Calculated properties

compound  space group  case  expt.  method  volume [Å³ per atom]
ordered Sn0.25Ge0.75S0.25Te0.75  No. 6  -  -  DFT-HSE06  27.8
alpha-magnesium sulphate  -  at 7.5 gigapascals  MgSO4 (Cmcm) at ambient pressure: volume = 11.03 Å³/atom (300 K, diffraction)  DFT-r2SCAN  10.0
ordered Cd0.5Zn0.5PbBi2  No. 82  -  -  DFT-r2SCAN  37.9
ordered Cd0.25Zn0.75Se0.75Te0.25  No. 8  uniaxial [001] strain of +3%  -  DFT-HSE06  26.3
CaAl2S4 (calcium thioaluminate)  No. 97  -  -  DFT-r2SCAN  22.0
Nb4Mo  I4/m  +1% biaxial strain in the (001) plane  -  PET-OMAD-S (machine-learned potential)  17.2
Ca4ClF7  No. 6  -  -  DFT-r2SCAN  15.3
Sn4S7Se  R3m  at 1.5 GPa  -  DFT-PBEsol  22.8